Computed values

GGA-PBE run on NiAs-type IrSn (space group P63/mmc) finished: cell volume per atom = 20.1 Å³/atom; vs experimental value: volume = 19.05 Å³/atom (diffraction)